DFT results

TiRuNi2Si8 (space group P2/m), at 6 GPa by PET-OMat-S (machine-learned potential) => volume 14 Å³/atom
cadmium copper oxide (CdCu5O6) (space group P3m1) by MACE-MPA-0 (machine-learned potential) => formation enthalpy -0.6 eV/atom
HgGaSSe, 2D sheet, both in-plane lattice constants changed by -1% by r²SCAN => N(E) within ~0.2 eV of EF 0.336 states/eV per atom
cubic BaSi2 (space group P4132) by GGA-PBEsol => formation enthalpy -0.4 eV/atom; vs experiment: BaSi2 (Pnma): formation enthalpy = -36.6 kcal/mol, or -0.529 eV/atom (298 K)
HfSiC2 (space group P3m1) by GGA-PBEsol => wavenumber of the lowest-lying optical phonon at the Brillouin zone centre (negative if imaginary) 25.84 cm-1
BP (space group P63/mmc) by PBE+D3(BJ) => volume 15 Å³/atom; vs experiment: BP (F-43m): volume = 11.68 Å³/atom (diffraction)
iron sulfide (Fe2S3) (space group R-3c), -1.5% strain applied along the [0001] axis by GGA-PBE => strain energy 1.216 meV atom⁻¹, σ_uniaxial (tensile > 0) -2.112 GPa
barium zirconium titanium oxide (Ba3ZrTi2O9) (space group Pmm2) by GGA-PBE => calculated bandgap energy 2.1 eV